{"compound": "rhombohedral CdS3SeZn3", "space_group": "R3m, #160", "method": "Stillinger-Weber (force field)", "remark": "without LO-TO splitting", "top optical phonon [cm-1]": 449}
{"compound": "zinc-blende BeTe", "system": "-1.5% axial strain in the [110] direction", "method": "PET-OMat-S (machine-learned potential)", "remark": "without LO-TO splitting", "top optical phonon [cm-1]": 469, "experiment": "BeTe (F-43m): highest zone-centre phonon 461 cm⁻¹ (film, Raman scattering)"}
{"compound": "monoclinic BaO3S", "space_group": "P2_1/m, #11", "method": "DFT (PBEsol)", "remark": "without LO-TO splitting", "top optical phonon [cm-1]": 941}
{"compound": "cubic AlInPdRu", "space_group": "F-43m, #216", "method": "r2SCAN meta-GGA", "remark": "without LO-TO splitting", "top optical phonon [cm-1]": 245}